Simulation summary

Q: What does r2SCAN+D3(BJ) give for TiHfS4 (space group P-3m1) (2 + 2 superlattice)?
A: The CBM effective mass is 0.95 m_e.

Q: What does LDA give for PdTa2 (space group P4/nmm) (remark: doubtful: it includes the strain energy of another functional's geometry)?
A: The E_f is -0.25 eV per atom.

Task: estimate the HISS result for Fe3CuBi2Sb2Te4 (space group Pm) (1 + 1 superlattice) (remark: not the ground state).
Answer: net magnetic moment μ 0.74 μB per atom

When SnV3 (Pm-3n) is measured, the formation enthalpy is -66.9 kJ/mol (cubic, 298 K).
Q: What does TPSS give for A15 SnV3 (space group Pm-3n) (remark: doubtful: it includes the strain energy of another functional's geometry)?
A: The E_f is -0.11 eV per atom.

Q: What does HSE give for Al4NiAg2Co (space group Pmmm)?
A: The calculated electronic band gap is 0.00 eV.

Q: What does LDA give for GaCo2Ge (space group Fm-3m)?
A: The average DOS within approximately ±0.4 eV of the Fermi level is 0.652 states/eV per atom, the spin polarization near the Fermi level is 0.09 % and the max. atomic spin moment ms is 0.565 Bohr magnetons.

Q: What does GGA-PBEsol give for Nb4Se3S3 (space group Pm) (1 + 1 superlattice)?
A: The E_f is -1.06 eV per atom.

Q: What does r²SCAN give for Si2SnGe (space group P-4m2) (3 + 3 superlattice)?
A: The B0 is 73 GPa.

Q: What does LDA give for TiZrHf4N2 (space group Cmmm) (2 + 2 superlattice)?
A: The mean atomic volume is 16.2 A^3/atom.

Q: What does HSE give for Pb2MgCaP4 (space group I-4) (3 + 3 superlattice)?
A: The calculated density is 4.396 g/cm^3, the mean nearest-neighbour distance is 2.620 Å, the a is 6.200 Å, the length of lattice vector c is 35.54 Å, the mean interatomic distance between magnesium and its 4 nearest neighbouring atoms is 2.598 Å and the mean interatomic distance between calcium and its 4 nearest neighbouring atoms is 2.784 Å.

Task: estimate the GGA-PBEsol result for Co8RhIr (space group P2_1/m) (2 + 2 superlattice).
Answer: net magnetic moment μ 1.34 μB per atom

Q: What does r²SCAN give for WTi (space group Pm-3m)?
A: The mean atomic volume is 15.9 A^3/atom.

Q: What does PET-OMAD-S (machine-learned potential) give for CdAgNaSe2 (space group P3m1)?
A: The elastic modulus C44 is 9.28 GPa, the ν (Hill average) is 0.333, the longitudinal wave velocity of the polycrystalline aggregate is 3.023 km s⁻¹, the transverse sound velocity vt of the polycrystalline aggregate is 1.511 km s⁻¹ and the Debye temperature from elastic constants is 176.3 K.

Task: estimate the rVV10 result for CoScBC (space group Pmm2) (3 + 3 superlattice).
Answer: average DOS within approximately ±0.4 eV of the Fermi level 0.579 states/eV per atom

Q: What does r²SCAN give for Ru2V3Nb3 (space group Amm2) (1 + 1 superlattice)?
A: The E_f is -0.22 eV per atom.

Experiment gives NiB (Cmcm) a volume of 8.02 Å³/atom (diffraction).
Q: What does GGA-PBEsol give for CrB-type nickel monoboride?
A: The mean atomic volume is 7.8 A^3/atom.